Simulation summary

At the DFT-PBEsol level, PtAgCuAl (F4̄3m, #216) (on the lattice of NiAgCuAl) shows a DOS near EF (about ±0.2 eV) of 0.289 states/eV per atom and a mean magnitude of the group velocity on the Fermi surface of 11.36 10⁵ m/s.
At the rev-vdW-DF2 level, VWMoSi6 (Fmm2) shows a formation energy of -0.36 eV/atom.
According to PET-OMAD-S (machine-learned potential), ZrSi3Ge4 (P3m1) has a formation energy of 0.18 eV/atom.
At the DFT-PBE level, LuTiO3Cl (C2/m) (+0.8% biaxial strain in the (010) plane) shows a cell length a of 10.01 Å, a cell length b of 3.818 Å, a unit cell dimension c of 9.697 Å, a ρ of 5.710 g/cm3, a ⟨dNN⟩ of 2.081 Å and a minimum distance from Lu to its nearest neighbors of 2.136 Å.
According to PW91, CaPb₂AsBi (P3m1, #156) (remark: doubtful: it includes the strain energy of another functional's geometry) has a formation energy of -0.27 eV/atom.
At the rigid-ion Morse (force field) level, ordered Mg₀.₂Zn₀.₈O (I4̄m2, #119) (remark: without LO-TO splitting) shows a top zone-centre optical mode of 683 cm^-1.
At the DFT (r2SCAN) level, Mg₄ZrSnO₈ (P2/m, #10) (+1.5% biaxial strain in the (001) plane) shows an average volume per atom of 11.5 Å^3/atom.
At the PBE+D3(BJ) level, VS2 (P63/mmc) shows an average volume per atom of 15.9 Å^3/atom.
According to PET-OMat-S (machine-learned potential), TaSbO5 (I4mm) has an average volume per atom of 18.9 Å^3/atom.
According to r2SCAN+D3(BJ)-ATM, Ba₃ZrTi₂O₉ (Amm2, #38) (+2% biaxial strain in the (001) plane) has a strain energy of 11.38 meV atom⁻¹ and a half-trace of the in-plane stress tensor (compression negative) of 6.537 GPa.
At the DFT-PBE level, SrPd₂As₂ (P4/nmm, #129) shows a DOS near EF (about ±0.2 eV) of 0.525 states/eV per atom.
At the DFT-PBE level, ordered Ta₀.₅Nb₀.₅Sb (C2, #5) shows an average volume per atom of 21.4 Å^3/atom.
At the DFT-PBE level, SnPbGe₂ (R3m, #160) (-0.5% uniaxial strain along [0001]) shows an average volume per atom of 31.4 Å^3/atom.
According to SevenNet-l3i5+D3(BJ) (machine-learned potential), TiSn₂S₃Se₃ (P3m1, #156) has a wavenumber of the lowest-lying optical phonon at the Brillouin zone centre (negative if imaginary) of 21.68 cm^-1.
At the AM05 level, LiNi3Cu3Ge (Amm2) shows a formation energy of -0.11 eV/atom.
According to mBJ, NiO (R-3m) has a largest single-site spin moment (m_max) of 1.735 μB. Measurements on it find an ordered moment of 1.8 μB (NaCl type, rhombohedrally distorted, for Ni).
According to DFT-PBEsol, CsRbFe₄As₄ (Cmmm, #65) (-2.4% biaxial strain in the (100) plane) has a total magnetic moment per atom of 0.31 μB/atom.
At the DFT (LDA) level, Cs₅LiTe₃ (P6̄2m, #189) (at 2 GPa) shows a computed bandgap of 1.07 eV.
At the HSE06@PBE level, Cd8S5Se3 (Pm) (+1% uniaxial strain along [001], other dimensions held) shows a computed smallest valence-to-conduction band gap at the same k-point of 1.737 eV.
According to PBE0@PBE, ordered Cs₀.₅K₀.₅F (R3̄m, #166) (at 2 GPa) has a computed bandgap of 8.95 eV.
According to DFT-PBEsol, MnSe (R-3m) has a ρ of 5.978 g/cm3, a ⟨dNN⟩ of 2.649 Å, a cell length a of 3.752 Å, a unit cell dimension c of 9.153 Å and an average distance from the Se site to its 6 nearest neighbors of 2.649 Å. Measurements on MnSe (α, NaCl type, Fm-3m) find a density of 5.456 g/cm³ (X-ray lattice constant).
At the DFT (LDA) level, CuCdZn₄O₆ (Cm, #8) shows a total magnetic moment per atom of 0.08 μB/atom.
At the DFT (LDA) level, RuNi (P4/mmm) (on the lattice of RuIr) shows a DOS near EF (about ±0.2 eV) of 1.643 states/eV per atom, a mean magnitude of the group velocity on the Fermi surface of 3.224 10⁵ m/s and a largest single-site spin moment (m_max) of 0.000 μB.
At the SevenNet-0 (machine-learned potential) level, Ba₂PbHf₃O₉ (P4/mmm, #123) shows a compression modulus of 164 GPa.
At the DFT-PBEsol level, ordered Sn₀.₅Ge₃.₅Pb₃ (C2, #5) shows a computed bandgap of 0.00 eV.
According to DFT (LDA), ScInO₃ (I4/mcm, #140) has an average volume per atom of 12.3 Å^3/atom.
According to hybrid DFT (HSE06), In3GaAs4 (P-43m) has a computed smallest valence-to-conduction band gap at the same k-point of 0.321 eV. As measured, In3GaAs4 (alloy, F-43m) has a band gap of 0.57 eV (13 K, photoluminescence).
At the vdW-DF2 level, InScN2 (P3m1) shows a computed bandgap of 1.24 eV.
According to revPBE, AlPO4 (I-4) (+1.2% uniaxial strain along [110]) has a directional harmonic mean hole mass ⟨1/mh*⟩⁻¹ of 3.648 m₀.
At the SCAN level, ordered PbTe₀.₅S₀.₅ (P4/mmm, #123) shows a wavenumber of the lowest-lying optical phonon at the Brillouin zone centre (negative if imaginary) of -128.4 cm^-1.
At the DFT-PBE level, IrSnO₄ (Cmmm, #65) shows a DOS near EF (about ±0.2 eV) of 0.452 states/eV per atom, a spin polarisation in the vicinity of the Fermi level of -7.02 % and a largest single-site spin moment (m_max) of 0.320 μB.
According to DFT-PBE, Be₃ZnO₄ (Amm2, #38) (remark: without LO-TO splitting) has a top zone-centre optical mode of 885 cm^-1.